DFT results

Q: What does r²SCAN give for K2NaInF6 (Fm-3m)?
A: The computed bandgap is 6.41 eV.

Q: What does HSE06 give for AgAlP2Se6 (#5)?
A: The computed bandgap is 2.02 eV.
In experiments on AgAlP2Se6 (monoclinic), the band gap is 2.42 eV.

Q: What does r²SCANh give for LiCaN (#216)?
A: The computed bandgap is 3.41 eV.

Task: estimate the r²SCAN+D4 result for Al2TaO5F (#12).
Answer: computed bandgap 4.82 eV

Task: estimate the HSE06 result for Na5BiO5 (#12).
Answer: computed bandgap 2.46 eV

Task: estimate the r²SCAN result for Li2Ca3Si2B12 (#139).
Answer: computed bandgap 0.00 eV

Q: What does r²SCANh give for ScBN2 (I-42d)?
A: The computed bandgap is 2.20 eV.

Task: estimate the DD-RSH-CAM with spin-orbit coupling result for zinc-blende Ge0.5Si0.5 (#216).
Answer: computed bandgap 0.95 eV
When Ge0.5Si0.5 (alloy, amorphous) is measured, the optical gap is 1.45 eV (film, hydrogenated a-Si,Ge:H, about 50 at.% Ge, glow discharge, Tauc plot).

Q: What does GW (G₀W₀@r²SCAN) give for Rb3YF6 (#87)?
A: The computed bandgap is 10.21 eV.

Task: estimate the HSE06 result for SrHgSbH (#156).
Answer: computed bandgap 0.80 eV

Task: estimate the HSE06+D3 result for KBiFe2O5 (#36).
Answer: computed bandgap 4.20 eV
Measurements on KBiFe2O5 (phase not stated) find a band gap of 1.6 eV.

Q: What does HSE06 give for hafnium dioxide (HfO2) (#148)?
A: The computed bandgap is 6.14 eV.
Experimentally, HfO2 (monoclinic, P21/c) has a band gap of 5.7 eV.

Task: estimate the r²SCAN result for ZrMnRu2 (#225).
Answer: computed bandgap 0.00 eV

Q: What does r²SCAN give for tetragonal scheelite bismuth orthovanadate?
A: The computed bandgap is 2.42 eV.

Task: estimate the r²SCAN result for Gd2Ga9 (#189).
Answer: computed bandgap 0.00 eV

Q: What does HSE06 give for Au2HfCl4F2 (Fmmm)?
A: The computed bandgap is 1.77 eV.

Q: What does r²SCAN give for YAcS3 (#62)?
A: The computed bandgap is 1.23 eV.

Q: What does HSE06 give for RbAlMo2O8 (P-3m1)?
A: The computed bandgap is 5.43 eV.

Q: What does HSE06 give for potassium tetraiodopalladate(II) (K2PdI4) (#123)?
A: The computed bandgap is 1.57 eV.

Task: estimate the HSE06 result for RbAgHgTe2 (#119).
Answer: computed bandgap 0.95 eV

Task: estimate the r²SCANh result for TiO2 (I4/mmm).
Answer: computed bandgap 2.92 eV
In the lab, TiO2 (anatase, I41/amd) shows a band gap of 3.2 eV (bulk).

Task: estimate the DD-RSH-CAM with spin-orbit coupling result for In2SiSe4 (#23).
Answer: computed bandgap 2.15 eV

Q: What does PBE give for Tm2RhSn2 (#12) (remark: 4f levels left out)?
A: The computed bandgap is 0.00 eV.

Task: estimate the HSE06+D3 result for spinel ZnSc2Se4.
Answer: computed bandgap 0.93 eV
Experimentally, it has a band gap of 1.35 eV (powder, diffuse reflectance).